Simulation summary

tetragonal HfZrTi2O8 (I-4); DFT-r2SCAN (remark: doubtful: it includes the strain energy of another functional's geometry); formation energy per atom -3.58 eV per atom
B2 NiAl, fixed NiMn cell; DFT-PBEsol; density of states within about 0.2 eV of the Fermi energy 0.410 states/eV per atom; ⟨v_F⟩ 7.443 10⁵ m/s; largest local magnetic moment (spin contribution) 0.000 μB
MoSe2, nanosheet, both in-plane lattice constants changed by +0.75%; DFT-r2SCAN; ionization potential (IP) 5.61 eV
collinsite (Ca2MgH4P2O10), biaxial ε_∥ = +1%, (001) plane; DFT-PBEsol; cell parameter a 5.496 Å; unit cell dimension b 5.761 Å; unit cell dimension c 6.758 Å; ρ 2.942 g/cm^3; average nearest-neighbor distance 1.489 Å; shortest Ca–neighbor distance in the first coordination shell 2.375 Å [measured: Ca2MgH4P2O10 (P-1): a = 5.734, b = 6.78, c = 5.441 Å (single crystal, single-crystal diffractometry, on the paper's own axes); unstrained Ca2MgH4P2O10 (collinsite, P-1): density 2.99 g/cm³ (single crystal, measured specific gravity, may contain some Fe)]
SnO2 (P63mc), +4.5% biaxial strain in the (0001) plane, other dimensions held; PBE+D3; E_strain 52.90 meV per atom; ⟨σ_∥⟩ (tension positive) 13.04 GPa
orthorhombic TaWMo2P4 (Pmm2); DFT-PBEsol (remark: doubtful: it includes the strain energy of another functional's geometry); formation energy per atom -0.74 eV per atom
cubic Pb2HfTiO6 (Fm-3m), ε_[110] = -1.2%, uniaxial; SevenNet-0 (machine-learned potential); volume 13.4 Å³/atom
3R-TaS2 (R3m); PBE+D3(BJ); in-plane ρλ product 10.93 10⁻¹⁶ Ω m²; out-of-plane (c-axis) ρλ product 339.6 10⁻¹⁶ Ω m²
rhombohedral ordered AlP0.5As0.5 (R-3m); DFT-PBEsol; ρ 3.910 g/cm^3; average nearest-neighbor distance 2.547 Å; cell parameter a 3.606 Å; unit cell dimension c 18.08 Å; mean As-site bond distance (CN = 6) 2.620 Å
NbTe2, nanosheet; rSCAN; WF 5.22 eV
rhombohedral InGaPAs (R3m), biaxial ε_∥ = -0.5%, (0001) plane; r²SCAN+D3(BJ); computed minimum direct band gap 0.403 eV
rhombohedral In2MnFeO6 (R3); PET-OMat-S (machine-learned potential) (remark: not the ground state); volume 11.8 Å³/atom
orthorhombic ordered In0.25Ga0.75Sb (Amm2); SevenNet-0 (machine-learned potential); bulk modulus B 39 GPa
rhombohedral ordered Sc0.8Al0.2N (R-3m), ε_[11-20] = -0.5%, uniaxial; PET-OMat-S (machine-learned potential); volume 10.9 Å³/atom
tetragonal PbZrO3 (P4mm), biaxial ε_∥ = +0.75%, (001) plane; DFT (LDA); volume 14.1 Å³/atom [measured: unstrained PbZrO3 (Pbam): volume 14.27 Å³/atom (100 K, diffraction)]
rhombohedral Co3In2P2 (R-3m); DFT-PBEsol; volume 15.0 Å³/atom
rhombohedral LaAlO3 (R-3c); DFT-PBE; volume 11.2 Å³/atom [measured: volume 10.85 Å³/atom (diffraction)]
rhombohedral FeAlO3 (R32); DFT-PBEsol (remark: not the ground state); cell parameter a 4.926 Å; unit cell dimension c 13.26 Å; ρ 4.676 g/cm^3; average nearest-neighbor distance 1.905 Å
4H-SiC (P6_3mc); non-SCC DFTB (tight binding); volume 10.5 Å³/atom [measured: SiC (51-layer polytype, R3m): volume 10.34 Å³/atom (diffraction)]
rhombohedral ScIn3O6 (R3), ε_[11-20] = +2%, uniaxial; DFT (LDA); electron effective mass 0.27 m_e
Ga2BiAlO6 (Cm); DFT-PBEsol; ρ 6.578 g/cm^3; average nearest-neighbor distance 1.913 Å; cell parameter a 12.54 Å; unit cell dimension b 3.165 Å; unit cell dimension c 6.139 Å; conventional unit-cell parameter β 102.3 degrees
tetragonal Li2PbSn (P4/mmm), ε_[110] = +3%, uniaxial; DFT-PBE (remark: without LO-TO splitting); ω_max(Γ) 273 cm^-1
Ti3GeO8 (Cm), -1.5% biaxial strain in the (100) plane; GFN1-xTB (tight binding) (remark: doubtful: it relaxed to a cell whose proportions differ from the given one's by over 8%); computed E_g 1.86 eV
tetragonal NaSr2SiBr (P4mm); DFT-r2SCAN; density of states within about 0.2 eV of the Fermi energy 0.127 states/eV per atom
rock-salt ZrN (Fm-3m), biaxial ε_∥ = +0.75%, (001) plane; DFT-PBE; lowest optical phonon frequency at Γ (imaginary shown as negative) 456.3 cm^-1
tetragonal SnBr2 (P4_2/mnm); PET-OMAD-S (machine-learned potential) (remark: without LO-TO splitting); ω_max(Γ) 141 cm^-1
Mo4AlS8 (F-43m); BLYP; magnetization M 0.03 μ_B/atom
In2Ga2SbAs3 (R3m); DFT-PBEsol; volume 26.9 Å³/atom
rhombohedral ScAl3O6 (R3); DFT (LDA) (remark: doubtful); hole effective mass m_h* harmonically averaged over directions 1.047 m_e
trigonal MoVSSe3 (P3m1), biaxial ε_∥ = +1%, (0001) plane; r²SCAN+rVV10; density of states within about 0.2 eV of the Fermi energy 0.161 states/eV per atom; spin polarization P close to the Fermi level -38.36 %; largest local magnetic moment (spin contribution) 1.025 μB
orthorhombic ZnAuAg2 (Pmm2); PET-OMat-S (machine-learned potential); volume 17.1 Å³/atom
Fe13Ge3 (Pm-3m); DFT-PBEsol; cell parameter a 5.630 Å; ρ 8.784 g/cm^3; average nearest-neighbor distance 2.426 Å [measured: a = 5.763 Å]